Calculations on a neutral Sn interstitial in Sn2SiGe2 [P1] (30-atom cell) with DFT-LDA yield a near-Fermi-level density of states (DOS, window half-width ≈ 0.4 eV) of 0.178 states/eV per atom. Calculations on a neutral Co vacancy in Nb3Co [Pm-3n] (32-atom cell) with r2SCAN+SOC yield a near-Fermi-level density of states (DOS, window half-width ≈ 0.4 eV) of 1.002 states/eV per atom. With mBEEF, we obtain for Ni_Cu (7-fold site) in SrCuBi [R3m, rhombohedral] (1 of 8 replaced) a near-Fermi-level density of states (DOS, window half-width ≈ 0.4 eV) of 0.214 states/eV per atom. With HISS, we obtain for Pb_Mg in Ba2MgAu [R3m, rhombohedral] (1 of 7 replaced) a near-Fermi-level density of states (DOS, window half-width ≈ 0.4 eV) of 0.773 states/eV per atom. With TM, we obtain for fct CoPt a near-Fermi-level density of states (DOS, window half-width ≈ 0.4 eV) of 0.969 states/eV per atom, a spin polarization near the Fermi level of -54.89 % and a maximum site-projected spin moment of 1.915 Bohr magnetons. Measurements on it find an ordered moment of 1.7 μB (for Co, on a powder). Calculations on neutral Nb_Ir (next to 11 Ir and 1 Nb) in NbIr8 [I4/mmm, tetragonal] (27-site supercell) with MS0 yield a near-Fermi-level density of states (DOS, window half-width ≈ 0.4 eV) of 0.883 states/eV per atom. Calculations on ordered Hf0.5Zr0.5Ir3Ge4 [Cm, monoclinic] with DFT-LDA yield a near-Fermi-level density of states (DOS, window half-width ≈ 0.4 eV) of 0.474 states/eV per atom. With r2SCAN meta-GGA, we obtain for Ca_Sr in Sr2Pd4InAs3 [C222, orthorhombic] (1 of 6 replaced) a near-Fermi-level density of states (DOS, window half-width ≈ 0.4 eV) of 0.510 states/eV per atom. Calculations on NbMoS3Se [Cm, monoclinic] with r2SCAN+rVV10 yield a near-Fermi-level density of states (DOS, window half-width ≈ 0.4 eV) of 0.336 states/eV per atom, a spin polarization near the Fermi level of 1.46 % and a maximum site-projected spin moment of 0.271 Bohr magnetons. Calculations on CaYAgCu [F-43m] with DFT-LDA yield a near-Fermi-level density of states (DOS, window half-width ≈ 0.4 eV) of 0.711 states/eV per atom. Calculations on Ca2Pt3PdSi4 [C222, orthorhombic] with TPSS yield a near-Fermi-level density of states (DOS, window half-width ≈ 0.4 eV) of 0.423 states/eV per atom. With DFT (PBEsol), we obtain for IrAl3 [Pnma, orthorhombic] a near-Fermi-level density of states (DOS, window half-width ≈ 0.4 eV) of 0.262 states/eV per atom. With HSE03, we obtain for AgZn2 [P63/mmc] (remark: doubtful) a near-Fermi-level density of states (DOS, window half-width ≈ 0.4 eV) of 0.191 states/eV per atom. Calculations on Mo_Ni in normal spinel NiAl2O4 (1 of 4 replaced) with r2SCAN meta-GGA (remark: doubtful: the cell isn't fully relaxed) yield a near-Fermi-level density of states (DOS, window half-width ≈ 0.4 eV) of 0.244 states/eV per atom, a spin polarization near the Fermi level of -37.62 %, a total spin magnetic moment of the cell of 7.388 Bohr magnetons and a maximum site-projected spin moment of 1.619 Bohr magnetons. Calculations on Ta2Zn3Al3 [Pmmm] with HISS yield a near-Fermi-level density of states (DOS, window half-width ≈ 0.4 eV) of 0.228 states/eV per atom. With HSE06 hybrid DFT, we obtain for neutral Va_Mo in MoGeO4 [I4_1md, tetragonal] (24-site supercell) a near-Fermi-level density of states (DOS, window half-width ≈ 0.4 eV) of 0.001 states/eV per atom, a total spin magnetic moment of the cell of 2 Bohr magnetons and a maximum site-projected spin moment of 0.620 Bohr magnetons. Calculations on neutral Va_Rb in Rb2CaAgF6 [P4/mmm, tetragonal] (30-site supercell) with N12 yield a near-Fermi-level density of states (DOS, window half-width ≈ 0.4 eV) of 0.242 states/eV per atom. Calculations on Sb_Al in MoSi2-type Au2Al (1 of 9 replaced) with DFT (PBEsol) yield a near-Fermi-level density of states (DOS, window half-width ≈ 0.4 eV) of 0.269 states/eV per atom. Calculations on Nb substituting for Hf (site 2 of 3) in Hf3Ti3C2N4 [P3m1] (1 in 12) with HSE06 hybrid DFT yield a near-Fermi-level density of states (DOS, window half-width ≈ 0.4 eV) of 0.245 states/eV per atom. Calculations on Y4Rh3Pd [P4/mmm] with BEEF-vdW yield a near-Fermi-level density of states (DOS, window half-width ≈ 0.4 eV) of 0.546 states/eV per atom. With r2SCAN meta-GGA, we obtain for CoPd5As [P4/mmm, tetragonal] a near-Fermi-level density of states (DOS, window half-width ≈ 0.4 eV) of 0.418 states/eV per atom and a maximum site-projected spin moment of 2.481 Bohr magnetons. With TASK, we obtain for Ge substituting for As in InB2P2As [P3m1] (1 in 4) a near-Fermi-level density of states (DOS, window half-width ≈ 0.4 eV) of 0.077 states/eV per atom. Calculations on FeCoP4 [P2/m] with HSE06 hybrid DFT yield a near-Fermi-level density of states (DOS, window half-width ≈ 0.4 eV) of 0.061 states/eV per atom, a spin polarization near the Fermi level of 98.24 % and a maximum site-projected spin moment of 0.671 Bohr magnetons. Calculations on ordered Zr0.5Ti0.5TaSi4 [Amm2, orthorhombic] with HSE12 yield a near-Fermi-level density of states (DOS, window half-width ≈ 0.4 eV) of 0.318 states/eV per atom.